Computed values

Calculations on Cs₂AgBr₂F₂ (Cmce) with r2SCAN+rVV10 shifted to the HSE06 gap yield a refractive index at long wavelengths of 1.84, an electronic permittivity of 3.38, a refractive index at 589 nm of 1.83, a birefringence at long wavelengths of 0.264, a birefringence at 589 nm of 0.114 and an onset of direct absorption at 1 per μm of 1.96 eV.
With r2SCAN+U shifted to the HSE06 gap, we obtain for Na4NiF6 (R-3c) a refractive index at long wavelengths of 1.39, an electronic permittivity of 1.94, a refractive index at 589 nm of 1.40, a birefringence at long wavelengths of 0.003, a birefringence at 589 nm of 0.003 and a Abbe number of 81.
With r2SCAN+U shifted to the HSE06 gap, we obtain for Ba₂FeScO₆ (Fm3̄m) a refractive index at long wavelengths of 2.54, an electronic permittivity of 6.46, a refractive index at 589 nm of 2.96, an onset of direct absorption at 1 per μm of 2.32 eV, a theoretical onset above band gap of 0.16 eV and an onset of direct absorption at 10 per μm of 2.46 eV.
Calculations on TbHoO₂(OH)₂ (Pm) with r2SCAN shifted to the HSE06 gap yield a refractive index at long wavelengths of 1.84, an electronic permittivity of 3.37, a refractive index at 589 nm of 1.86, a birefringence at long wavelengths of 0.050, a birefringence at 589 nm of 0.051 and a Abbe number of 52.
Calculations on Ag₂W₂O₇ (P1̄) with r2SCAN shifted to the HSE06 gap yield a refractive index at long wavelengths of 2.23, an electronic permittivity of 4.97, a refractive index at 589 nm of 2.33, a birefringence at long wavelengths of 0.117, a birefringence at 589 nm of 0.158 and a Abbe number of 16.
Calculations on KMnAlO₄ (P2/m) with r2SCAN+U shifted to the HSE06 gap yield a refractive index at long wavelengths of 1.92, an electronic permittivity of 3.68, a refractive index at 589 nm of 1.98, a birefringence at long wavelengths of 0.211, a birefringence at 589 nm of 0.247 and a Abbe number of 20.
With r2SCAN+rVV10 shifted to the HSE06 gap, we obtain for ScSeBr (Pmmn) a refractive index at long wavelengths of 2.41, an electronic permittivity of 5.81, a refractive index at 589 nm of 2.62, a birefringence at long wavelengths of 0.255, a birefringence at 589 nm of 0.404 and an onset of direct absorption at 1 per μm of 2.81 eV.
With r2SCAN shifted to the HSE06 gap, we obtain for MgCd2S3 (Cmc21) a refractive index at long wavelengths of 2.17, an electronic permittivity of 4.69, a refractive index at 589 nm of 2.27, a birefringence at long wavelengths of 0.007, a birefringence at 589 nm of 0.010 and a Abbe number of 14.
Calculations on Cs₂CaThTe₄ (P2/m) with r2SCAN+rVV10 shifted to the HSE06 gap yield a refractive index at long wavelengths of 2.40, an electronic permittivity of 5.77, a refractive index at 589 nm of 2.67, a birefringence at long wavelengths of 0.107, a birefringence at 589 nm of 0.184 and an onset of direct absorption at 1 per μm of 2.58 eV.
Calculations on (VO)₂(SeO₃)₂·5H₂O (C2/c) with r2SCAN+U+rVV10 shifted to the HSE06 gap yield a refractive index at long wavelengths of 1.76, an electronic permittivity of 3.11, a refractive index at 589 nm of 1.79, a birefringence at long wavelengths of 0.090, a birefringence at 589 nm of 0.096 and a Abbe number of 36.
Calculations on C₁₂H₁₆INO₂S (P2₁) with r2SCAN+rVV10 shifted to the HSE06 gap yield a refractive index at long wavelengths of 1.74, an electronic permittivity of 3.04, a refractive index at 589 nm of 1.78, a birefringence at long wavelengths of 0.124, a birefringence at 589 nm of 0.141 and a Abbe number of 30.
With r2SCAN+rVV10 shifted to the HSE06 gap, we obtain for C₃H₆N₆O (P2₁/c) a refractive index at long wavelengths of 1.70, an electronic permittivity of 2.90, a refractive index at 589 nm of 1.74, a birefringence at long wavelengths of 0.238, a birefringence at 589 nm of 0.268 and a Abbe number of 27.
With r2SCAN+rVV10 shifted to the HSE06 gap, we obtain for YTaS₄ (C2/c) a refractive index at long wavelengths of 2.70, an electronic permittivity of 7.29, a refractive index at 589 nm of 3.02, a birefringence at long wavelengths of 0.253, a birefringence at 589 nm of 0.328 and an onset of direct absorption at 1 per μm of 2.52 eV.
Calculations on PbSO₃ (Pnma) with r2SCAN shifted to the HSE06 gap yield a refractive index at long wavelengths of 2.03, an electronic permittivity of 4.12, a refractive index at 589 nm of 2.08, a birefringence at long wavelengths of 0.016, a birefringence at 589 nm of 0.023 and a Abbe number of 29. In experiments on PbSO3 (P21/m), the refractive index is 2.052 (at 589 nm, immersion liquids).
With r2SCAN shifted to the HSE06 gap, we obtain for K₂MgHfS₄ (P2/m) a refractive index at long wavelengths of 2.25, an electronic permittivity of 5.08, a refractive index at 589 nm of 2.41, a birefringence at long wavelengths of 0.149, a birefringence at 589 nm of 0.259 and an onset of direct absorption at 1 per μm of 2.40 eV.
Calculations on BiSbTeSe2 (R3m) with r2SCAN+rVV10 shifted to the HSE06 gap yield a refractive index at long wavelengths of 4.72, an electronic permittivity of 22.2, a refractive index at 589 nm of 6.12, a birefringence at long wavelengths of 0.370, a birefringence at 589 nm of 0.953 and an onset of direct absorption at 1 per μm of 0.92 eV. Experimentally, BiSbTeSe2 (alloy, R-3m) has an electronic permittivity of 35 (in the basal plane, infrared reflectance and interference fringes).